Simulation summary

1. wolframite-type ferric vanadate: hybrid DFT (HSE06) calculated direct band gap 3.12 eV, ρ_calc 4.81 g/cm3, ΔE vs. competing phases 95 meV per atom [experiment: FeVO4 (P-1): optical gap = 2.1 eV, density = 3.6 g/cm³]
2. 1T-hafnium diselenide (No. 164): hybrid DFT (HSE06) calculated direct band gap 2.21 eV, calculated band-gap energy (incl. SOC) 0.81 eV [experiment: smallest direct gap = 2.02 eV (1T, reflectivity), band gap = 1.13 eV (n-type)]
3. alpha-BaZr(PO4)2 (No. 12): hybrid DFT (HSE06) calculated direct band gap 6.21 eV
4. Zn2SiS4 (I-42m): hybrid DFT (HSE06) calculated direct band gap 4.28 eV, ρ_calc 3.23 g/cm3, ΔE vs. competing phases 18 meV per atom
5. CdZn2S3 (No. 20): hybrid DFT (HSE06) calculated direct band gap 2.82 eV
6. SrCaN2 (No. 12): hybrid DFT (HSE06) calculated direct band gap 1.36 eV, calculated band-gap energy (incl. SOC) 1.23 eV
7. PbTi3O7 (No. 11): hybrid DFT (HSE06) calculated direct band gap 3.67 eV, calculated band-gap energy (incl. SOC) 3.33 eV
8. GaAlN2 (No. 33): hybrid DFT (HSE06) calculated direct band gap 4.44 eV, calculated band-gap energy (incl. SOC) 4.44 eV
9. BeCdSi2P4 (No. 121): hybrid DFT (HSE06) calculated direct band gap 1.46 eV
10. Mg(SCN)2 (C2/c): hybrid DFT (HSE06) calculated direct band gap 4.53 eV, ρ_calc 1.79 g/cm3, ΔE vs. competing phases 285 meV per atom
11. Ag2AuSbS4 (No. 121): hybrid DFT (HSE06) calculated direct band gap 0.79 eV, calculated band-gap energy (incl. SOC) 0.70 eV, ρ_calc 5.68 g/cm3, ΔE vs. competing phases 90 meV per atom
12. HgCN2 (P21/c): hybrid DFT (HSE06) calculated direct band gap 3.44 eV, calculated band-gap energy (incl. SOC) 3.21 eV
13. OsSbTe (P21/c): r²SCANh calculated direct band gap 1.81 eV, calculated band-gap energy (incl. SOC) 1.42 eV, ρ_calc 10.96 g/cm3, ΔE vs. competing phases -12 meV per atom [experiment: density = 10.96 g/cm³ (arsenopyrite type, 298 K, X-ray density)]
14. α-tin monoselenide: hybrid DFT (HSE06) calculated direct band gap 1.11 eV, calculated band-gap energy (incl. SOC) 0.92 eV [experiment: smallest direct gap = 1.3 eV, band gap = 0.9 eV (Pnma, indirect)]
15. BaYCl5 (No. 15): hybrid DFT (HSE06) calculated direct band gap 5.45 eV, calculated band-gap energy (incl. SOC) 5.39 eV
16. SrZrSi2O7 (No. 14): PBE0 calculated direct band gap 7.56 eV, ρ_calc 3.91 g/cm3, ΔE vs. competing phases 0 meV per atom